DFT results

We ran r2SCAN+rVV10 on CdCl2-type NiCl2 and found that its largest atomic moment is 1.59 μB, its magnetisation is 0.00 T and its lead of parallel spins over the best other order is -1 meV per magnetic atom. Experimentally, it has an ordered moment of 2.11 μB (for Ni).
We ran r²SCAN on Hf1 Os2 Si1 (Fm-3m) and found that its volume is 14.8 Å³ per atom.